We ran r²SCAN+D3(BJ) on PbMg [No. 123] (biaxially strained by +2.4% in the (001) plane) and found that its calculated band gap Eg is 0.00 eV. When In2NSb [P3m1] is calculated with r²SCAN+D4, the calculated band gap Eg is 0.00 eV. When B1 KF (under 2.5 GPa) is calculated with HSE06@PBE, the calculated band gap Eg is 8.69 eV. In experiments on KF (Fm-3m) at ambient pressure, the band gap is 10.8 eV. When PbCdO2 [No. 99] is calculated with HSE06@PBE, the calculated band gap Eg is 2.50 eV. We ran GFN1-xTB (tight binding) on a free-standing 2D crystal of PtS2 (biaxially strained in plane by +2.4%) and found that its calculated band gap Eg is 1.32 eV. When Si3Ge5 [Pm] (+2% biaxial strain in the (010) plane) is calculated with r²SCAN, the calculated band gap Eg is 0.21 eV. When CaMnAsBi [I4/mmm] (+4.5% biaxial strain in the (001) plane) is calculated with LDA, the calculated band gap Eg is 0.00 eV. When ordered Mg1.5Zn1.5Al2N4 [No. 5] (uniaxially strained by -1.5% along [010]) is calculated with HSE06@PBE, the calculated band gap Eg is 3.23 eV. When Mg6S2Se3Te [No. 156] is calculated with PBE0+D3(BJ), the calculated band gap Eg is 3.15 eV. We ran HSE06@PBE on ordered Ga0.5Al0.5N [No. 8] and found that its calculated band gap Eg is 3.94 eV. We ran r²SCAN on Sb4Ga3BN8 [Pm] and found that its calculated band gap Eg is 0.80 eV. We ran PBE on ordered ZnSe0.5S0.25Te0.25 [No. 6] (biaxially strained by -1.5% in the (010) plane) and found that its calculated band gap Eg is 0.98 eV. When a sheet of WSSe (-0.8% biaxial strain in its plane) is calculated with HSE06@PBE, the calculated band gap Eg is 2.31 eV. When TiO [Fm-3m] is calculated with HSE03, the calculated band gap Eg is 0.00 eV. When Te [P3221] is calculated with HSE06@PBE, the calculated band gap Eg is 1.22 eV. Experiment gives Te (trigonal, P3121) a band gap of 0.32 eV (quoted from earlier literature). When ordered KTa0.5Nb0.5O3 [No. 99] ((001) biaxial strain, ε∥ = +2%, ε⊥ = 0) is calculated with HSE06@PBE, the calculated band gap Eg is 3.36 eV. In the lab, unstrained KTa0.5Nb0.5O3 (alloy) shows a band gap of 3.6 eV. When AlInScN3 [No. 8] is calculated with PBE0, the calculated band gap Eg is 3.86 eV. We ran PBE+D3(BJ) on GaB3N3P [No. 156] (fixed AlB3N3P cell) and found that its calculated band gap Eg is 0.21 eV. When ordered In0.8Ga0.2As [No. 44] ([010]–[100] shear strain: +2.25%) is calculated with PBE+D3, the calculated band gap Eg is 0.00 eV. As measured, In0.8Ga0.2As (alloy, zinc blende, F-43m) has a band gap of 0.56 eV (film, 77 K, photoluminescence). We ran PBEsol+D3(BJ) on MgGa2GeN4 [I-4] (-1.5% biaxial strain in the (110) plane) and found that its calculated band gap Eg is 2.00 eV. We ran LDA on Al6P2As3Sb [No. 156] and found that its calculated band gap Eg is 0.00 eV. We ran GW (G0W0 from PBE) on TaSbO5 [No. 38] and found that its calculated band gap Eg is 2.87 eV. We ran rSCAN on Au2CuTeS3I [No. 8] (fixed CuAg2TeS3I cell) and found that its calculated band gap Eg is 0.33 eV. We ran PBEsol on AlSc2N3 [No. 12] (-4.5% [100] uniaxial strain, lateral dimensions fixed) (remark: doubtful: the gap is so narrow that the bands may be crossed or inverted) and found that its calculated band gap Eg is 0.13 eV. We ran HSE06@PBE on ordered In0.5Al0.5Sb0.5As0.5 [No. 25] and found that its calculated band gap Eg is 0.78 eV. We ran PBE on ZnCd2S2Se [No. 156] and found that its calculated band gap Eg is 0.66 eV. We ran r²SCAN+rVV10 on ordered PbSi0.5Ge0.5N2 [No. 156] (biaxially strained by -1% in the (0001) plane) and found that its calculated band gap Eg is 1.16 eV. When ordered AlP0.25As0.5Sb0.25 [No. 38] is calculated with PBE0, the calculated band gap Eg is 2.17 eV. We ran LDA on Sc4InN5 [I4/mmm] (remark: doubtful: the gap is so narrow that the bands may be crossed or inverted) and found that its calculated band gap Eg is 0.14 eV. When rhombohedral TiBaO3 [No. 160] is calculated with GW (G0W0 from PBEsol), the calculated band gap Eg is 4.31 eV. As measured, TiBaO3 (tetragonal, P4mm) has a band gap of 3.2 eV. We ran PBEsol+D3(BJ) on Cs3IBr2 [No. 187] and found that its calculated band gap Eg is 3.82 eV. We ran r²SCAN on In2Ca2O5 [No. 15] and found that its calculated band gap Eg is 1.67 eV.